First-principles data

formula	symmetry	case	experimental value	functional	remark	maximum zone-center phonon frequency (no LO-TO splitting) [cm^-1]
AgLaOTe	P3m1	-	-	SevenNet-l3i5+D3(BJ) (machine-learned potential)	without LO-TO splitting	334
ReNbS4	-	isolated sheet	-	DFT (PBEsol)	without LO-TO splitting	452
platinum disulfide	P-3m1	+1.6% uniaxial strain along [1-100], other dimensions held	PtS2 (P-3m1): highest zone-centre phonon 343 cm⁻¹ (film, Raman)	PET-MAD-S 1.6+D3(BJ) (machine-learned potential)	doubtful: it relaxed to a cell whose proportions differ from the given one's by over 8%; without LO-TO splitting	346
rhombohedral perovskite rubidium germanium iodide	-	-	-	DFT (LDA)	without LO-TO splitting	111
zinc blende SiGe	-	-2% uniaxial strain along [111]	Si0.5Ge0.5 (diamond-type random alloy, Fd-3m): highest zone-centre phonon 490 cm⁻¹ (film, 300 K, Raman scattering)	Tersoff (force field)	without LO-TO splitting	461
In2PAs	P-4m2	+1.5% uniaxial strain along [001]	-	DFT (PBEsol)	without LO-TO splitting	291
2H-NbLiS2	-	at 2 GPa	-	DFT (PBE)	without LO-TO splitting	461
MgHgS2	P3m1	-1% uniaxial strain along [0001]	-	DFT (PBE)	without LO-TO splitting	313
Al4AsP3	P-43m	+1.5% biaxial strain in the (111) plane	-	DFT (PBE)	without LO-TO splitting	409
Ge3SSe2	P-3m1	-	-	DFT (LDA)	without LO-TO splitting	231
perovskite barium stannate	-	+0.75% uniaxial strain along [110]	BaSnO3 (cubic perovskite, Pm-3m): highest zone-centre phonon 723 cm⁻¹ (single crystal, LO3 mode, flux-grown, far-IR spectroscopy)	PET-OMat-S (machine-learned potential)	without LO-TO splitting	571
PbAu4GeP4	Amm2	-	-	PET-OMat-S (machine-learned potential)	without LO-TO splitting	501
Zr2SrBaO6	Amm2	-	-	SevenNet-l3i5 (machine-learned potential)	without LO-TO splitting	723
AlFe2Mo	Fm-3m	-	-	DFT (PBE)	not the ground state; without LO-TO splitting	342
Al3P2As	P3m1	-	-	revPBE+D3(BJ)	without LO-TO splitting	462
hexagonal-diamond Ge	P63/mmc	+2.4% biaxial strain in the (0001) plane, other dimensions held	unstrained Ge (4-layer polytype, P63/mmc): highest zone-centre phonon 299 cm⁻¹ (powder, Raman)	DFT (LDA)	without LO-TO splitting	286